Simulation summary

Task: estimate the LDA result for SmRh2 (space group #227).
Answer: lattice parameter a 7.434 Å
Experimentally, it has a = 7.505 Å (diffraction).

Task: estimate the PBE0 result for LiSn2As2 (space group #166).
Answer: cell volume per atom 23.8 Å^3/atom

Q: What does HISS give for Ba3Zr2S7 (space group P42/mnm) (on the r2SCAN+rVV10 structure)?
A: The calculated Eg^dir is 2.01 eV.
In the lab, it shows a band gap of 1.28 eV (single crystal, 295 K, photoluminescence peak).

Q: What does r²SCAN0 give for CeSn3 (space group Pm-3m)?
A: The cell volume per atom is 26.6 Å^3/atom.
As measured, it has a volume of 26.14 Å³/atom (diffraction).

Task: estimate the PBE+D3 result for As2O5 (space group P212121).
Answer: lattice parameter a 4.684 Å, cell length b 8.541 Å and cell length c 8.753 Å
In the lab, As2O5 (P212121) shows a = 4.626, b = 8.45, c = 8.646 Å (diffraction, on the paper's own axes).

Task: estimate the BEEF-vdW result for MAX-phase Cr2AlC.
Answer: cell volume per atom 11.2 Å^3/atom

Q: What does BEEF-vdW give for fluorite-type SrCl2 (space group Fm-3m)?
A: The lattice parameter a is 7.100 Å.
As measured, it has a = 6.98 Å (C1 (fluorite or antifluorite type)).

Q: What does LAK give for Na2Ti6O13 (space group C2/m)?
A: The ΔEf is -3.19 eV per atom.
Experimentally, Na2Ti6O13 (C2/m) has a formation enthalpy of -6320 kJ/mol (powder, 298.15 K, hydrofluoric acid solution calorimetry).

Task: estimate the MS2 result for potassium red bronze (KMo3O9).
Answer: lattice parameter a 14.826 Å, cell length b 7.672 Å, cell length c 6.388 Å and lattice parameter β 92.55 deg

Q: What does HSEsol give for CrOCl (space group Pmmn)?
A: The cell volume per atom is 16.5 Å^3/atom.

Q: What does PBE0 give for Dy4GaSbS9 (space group #41) (remark: 4f levels left out)?
A: The calculated Eg^dir is 3.87 eV.
In the lab, Dy4GaSbS9 (Aea2) shows a band gap of 2.58 eV (orthorhombic).

Task: estimate the rev-vdW-DF2 result for ZnCr2O4 (space group #227) (remark: in its own antiferromagnetic order).
Answer: net magnetic moment μ 0.00 μB per atom

Q: What does PBEsol give for NbNi3 (space group Pmmn)?
A: The cell volume per atom is 11.9 Å^3/atom.
In the lab, NbNi3 (Pmmn) shows a volume of 12.32 Å³/atom (diffraction).

Task: estimate the HSE06+D3 result for InBr3 (space group #12).
Answer: ΔEf -0.95 eV per atom
In the lab, it shows a formation enthalpy of -428.9 kJ/mol, or -1.111 eV/atom (298 K).

Task: estimate the BEEF-vdW result for rock-salt MgS.
Answer: polycrystalline shear modulus G 52.8 GPa, isotropic Young's modulus 128 GPa, isotropic Poisson's ratio 0.212, elastic modulus C11 137 GPa, elastic modulus C12 42.6 GPa and elastic modulus C13 42.6 GPa

Q: What does LAK give for mullite-type Bi2Fe4O9?
A: The lattice parameter a is 8.107 Å, the cell length b is 8.548 Å and the cell length c is 6.061 Å.
In the lab, Bi2Fe4O9 (Pbam) shows a = 7.94, b = 8.44, c = 6.01 Å (diffraction, on the paper's own axes).

Q: What does vdW-DF3-opt2 give for perovskite KCuF3 (space group #140)?
A: The ΔEf is -2.24 eV per atom.

Q: What does HSE06 give for Li2WO3(TeO3) (space group P21/c)?
A: The cell volume per atom is 12.2 Å^3/atom.
Measurements on Li2WO3(TeO3) (P21/c) find a volume of 12.21 Å³/atom (293 K, diffraction).

Q: What does r²SCANh give for thenardite (Na2SO4) (space group #70)?
A: The calculated Eg^dir is 6.94 eV.

Task: estimate the PBEsol result for CsSmGeSe4 (space group #19).
Answer: ΔEf -1.16 eV per atom

Q: What does optB86b-vdW give for Sn2P2Se6 (space group P21/c)?
A: The cell volume per atom is 25.4 Å^3/atom.
In the lab, it shows a volume of 25.25 Å³/atom (diffraction).

Q: What does optB88-vdW give for tistarite (Ti2O3)?
A: The cell volume per atom is 10.4 Å^3/atom.
When it is measured, the volume is 10.44 Å³/atom (diffraction).

Q: What does DD-RSH-CAM with spin-orbit coupling give for KAsSe2 (space group #9) (on the r2SCAN+rVV10 structure)?
A: The calculated bandgap is 2.83 eV.

Task: estimate the PBE result for rutile MnF2 (space group #136).
Answer: speed of sound for longitudinal waves 5.62 km/s, transverse sound velocity 2.67 km/s and Debye temperature 366 K
Measurements on it find a longitudinal speed of sound of 5.738 km/s (rutile, 298 K, isotropic Hill average from single-crystal elastic constants, resonance), a transverse speed of sound of 2.764 km/s (rutile, 293 K, Hill average of single-crystal constants, pulse ultrasonic) and a Debye temperature of 397.6 K (rutile, 298 K, from elastic constants, from Hill average sound velocities at room temperature, resonance).